Computed values

ordered InP0.5As0.5 [R3m], (11-20) facet, 6.4 Å film by PW91 => calculated smallest direct gap 0.896 eV
wurtzite SnC [P63mc], (11-20) surface, 3.5 Å film, hydrogen-capped by PBE0@PBE => calculated smallest direct gap 5.683 eV
4H-SnS2 by GLLB-SC => calculated smallest direct gap 2.405 eV [experiment: SnS2 (P-3m1): smallest direct gap 2.88 eV (optical measurement)]
beta-GaSe [P63/mmc], sheet, 4 layers by DFT (LDA) => calculated smallest direct gap 1.246 eV [experiment: bulk GaSe (P63/mmc): smallest direct gap 1.97 eV (powder, diffuse reflectance)]
ilmenite-type MgSnO3 [R-3], (0001) facet, 14.1 Å film by HSE06@PBE => calculated smallest direct gap 4.674 eV
Ga2AlSb3 [P3m1], (11-20) facet, 8.6 Å film by HSE06@PBE => calculated smallest direct gap 1.614 eV
SrCdSnH2 [P3m1], (11-20) facet, 9.5 Å film by RPBE => calculated smallest direct gap 0.776 eV
Al3P2As [P3m1], (11-20) facet, 9.9 Å film by RPBE+D3 => calculated smallest direct gap 1.129 eV